DFT results

compound; space group; system; functional; remark; volume [Å³/atom]; experiment
In2SnGeGa2Se6; Amm2; (001)-plane biaxial strain: +1.5%; r2SCAN; -; 24.1; -
Co4Pt6Ni2CuAu3; P1; -; MACE-MPA-0 (machine-learned potential); -; 14.3; -
cubic K2ReCl6; -; -; PBEsol; not the ground state; 25.9; volume = 26.64 Å³/atom (diffraction)
CrPt7; I4/mmm; under uniaxial strain of +1.5% in the [001] direction; PBEsol; -; 14.7; -
YSe2; P4/nmm; -; r2SCAN-L; -; 22.9; -
Mg2Ta2O7; Fd-3m; -; MACE-MPA-0 (machine-learned potential); -; 12.5; -
BaLuCuFeO5; P4mm; under uniaxial strain of +0.75% in the [110] direction; MACE-MPA-0 (machine-learned potential); not the ground state; 13.5; unstrained BaLuCuFeO5 (P4mm): volume = 12.58 Å³/atom (diffraction)
LaLi3Al2; P6/mmm; under uniaxial strain of +1% in the [11-20] direction; MACE-MPA-0 (machine-learned potential); -; 20.7; -